With DFT (LDA), we obtain for BaPbZrNbO6 [P4mm] (at 5 GPa) a DOS near E_F (about ±0.2 eV) of 0.250 states/eV per atom. Calculations on ordered CdS₀.₂₅Se₀.₅Te₀.₂₅ [P3m1] with PET-OMat-S (machine-learned potential) (remark: without LO-TO splitting) yield an ω_max(Γ) of 252 cm-1. With DFT (LDA), we obtain for TaTi₃O₈ [C222] a maximum local spin moment of 0.061 μ_B. With WC, we obtain for Sr₂MgIrO₆ [Fm-3m] a DOS near E_F (about ±0.2 eV) of 0.673 states/eV per atom. Calculations on KSn₂AsBr₂ [P-6m2] (+1.2% shear strain between [0001] and [11-20]) with DFT-PBEsol (remark: without LO-TO splitting) yield an ω_max(Γ) of 162 cm-1. As measured, Ag2ZnGeS4 (I-42m) has a band gap of 2.5 eV (tetragonal). Calculations on stannite-type Ag₂ZnGeS₄ with HSE06@PBE yield a calculated direct gap E_g,dir of 1.655 eV. Calculations on MnO2 [P42nm] (at 8 GPa) with DFT-PBE yield a magnetic moment of 0.00 Bohr magnetons per atom. With PET-OMAD-S (machine-learned potential), we obtain for RbAlO₂ [Fd-3m] (-1.6% biaxial strain in the (111) plane) an E_strain of 5.755 meV per atom and an average in-plane normal stress (+ tensile, − compressive) of -3.579 GPa. With DFT (LDA), we obtain for tetragonal Sr₂MgWO₆ (+0.5% uniaxial strain along [001]) an E_strain of 0.170 meV per atom and an axial stress under uniaxial loading (tensile positive) of 1.070 GPa. Calculations on CoNi₂Cu₂ [R3m] (-1.5% biaxial strain in the (0001) plane, other dimensions held) with EAM (force field) yield an E_strain of 6.625 meV per atom and an average in-plane normal stress (+ tensile, − compressive) of -6.586 GPa. Experimentally, unstrained ZnS (P63mc) has a volume of 19.81 Å³/atom (diffraction). Calculations on wurtzite ZnS (+2.4% biaxial strain in the (0001) plane) with DFT-PBE yield an average volume per atom of 20.9 Å^3/atom. With SCAN, we obtain for TiBiSc₂O₆ [R32] a maximum local spin moment of 0.417 μ_B. Calculations on Fe₄Co₃Pd [P4/mmm] with DFT-PBE yield a DOS near E_F (about ±0.2 eV) of 0.867 states/eV per atom, a spin polarization P close to the Fermi level of -66.21 % and a maximum local spin moment of 2.816 μ_B. In experiments on H4CoO2Cl2 (C2/m), the ordered moment is 3.3 μB (single crystal, for Co, neutron diffraction). With HSE03, we obtain for H4CoO2Cl2 [C2/m] a maximum local spin moment of 2.704 μ_B. Calculations on WTaSe₃Te [P3m1] (-0.8% uniaxial strain along [11-20]) with DFT (LDA) yield a DOS near E_F (about ±0.2 eV) of 0.652 states/eV per atom, an E_strain of 0.701 meV per atom and an axial stress under uniaxial loading (tensile positive) of -0.956 GPa. With MACE-MPA-0 (machine-learned potential), we obtain for Ni₄Ag₃In₃ [P2/m] (+2.25% biaxial strain in the (100) plane) an E_strain of 8.806 meV per atom and an average in-plane normal stress (+ tensile, − compressive) of 3.474 GPa. Calculations on ordered KTa₀.₅Nb₀.₅O₃ [R3m] (at 6 GPa) with DFT-PBEsol yield an electron effective mass m* of 0.38 m₀. Calculations on CoZnAsBr [R3m] (-1.2% biaxial strain in the (0001) plane) with PET-MAD-S 1.6 (machine-learned potential) yield an average volume per atom of 20.4 Å^3/atom. In experiments on unstrained Li2SrGeS4 (tetragonal, I-42m), the density is 3.027 g/cm³ (X-ray density). In experiments on unstrained Li2SrGeS4 (I-42m), a = 6.542, c = 7.751 Å (293 K, diffraction). Calculations on Li₂SrGeS₄ [I-42m] (+1.6% biaxial strain in the (001) plane) with DFT (LDA) yield a cell length a of 6.556 Å, a c lattice constant of 7.457 Å, a volumetric mass density of 3.133 g/cm3, an average nearest-neighbor distance of 2.380 Å, a distance from strontium to the closest atom in its first coordination shell of 3.076 Å and a longest Sr–X distance (X = first-shell neighbor) of 3.078 Å. Calculations on HfV₂O₇ [Pa-3] with DFT-HSE06 yield a calculated energy band gap of 4.06 eV. With DFT-PBEsol, we obtain for Sc5GaN6 [P4/mmm] a wavenumber of the lowest-lying optical phonon at the Brillouin zone centre (negative if imaginary) of -48.85 cm-1. With PET-OMat-S (machine-learned potential), we obtain for LaTiGa₄ [P6/mmm] a wavenumber of the lowest-lying optical phonon at the Brillouin zone centre (negative if imaginary) of 21.55 cm-1. Calculations on TaNbCo6 [P-6m2] with DFT-r2SCAN yield a cell length a of 5.119 Å, a c lattice constant of 4.115 Å, a volumetric mass density of 11.16 g/cm3 and an average nearest-neighbor distance of 2.456 Å. With DFT-PBEsol, we obtain for Al₃Ni₂ [R-3m] an average volume per atom of 13.3 Å^3/atom. Calculations on Pt₃S₂Se₄ [C2/m] (C2/m order with 50% unlike pairs) with DFT (LDA) yield a calculated energy band gap of 0.00 eV. As measured, C (Fd-3m) has a smallest direct gap of 7.06 eV (extrapolated to 0 K, by spectroscopic ellipsometry, on type IIa diamond, or 7.14 eV by another analysis of the spectra). Calculations on C [Fd-3m] (-0.5% biaxial strain in the (001) plane) with HSE06+D4 yield a calculated direct gap E_g,dir of 6.928 eV. Calculations on a 2D slab of PbMnCl₂I₂ with DFT-PBEsol yield a cell length a of 3.989 Å, a lattice constant b of 7.298 Å, an average nearest-neighbor distance of 2.723 Å, a thickness d from the bottommost to the topmost atom of 3.852 Å, a distance from iodine to the closest atom in its first coordination shell of 2.852 Å and a longest I–X distance (X = first-shell neighbor) of 3.174 Å. Calculations on ordered In₀.₅Al₀.₅P₀.₅Sb₀.₅ [Pmm2] (+1.5% biaxial strain in the (010) plane) with GW (G0W0@PBE) yield a calculated energy band gap of 0.76 eV. Calculations on Rb₂AuInBr₆ [Fm-3m] with DFT-PBE yield a calculated energy band gap of 0.00 eV. With PBE+D3, we obtain for B3 AlP an electron effective mass m* of 0.32 m₀. With HSE06@PBE, we obtain for CsKHfF₆ [P3m1] (on the lattice of CsRbHfF6) a calculated energy band gap of 9.42 eV. With DFT-PBEsol, we obtain for a sheet of Bi4SeTe5 (+3.6% uniaxial strain in its plane, at right angles to a shortest lattice vector, other dimensions held) a VBM depth below vacuum of 5.42 eV.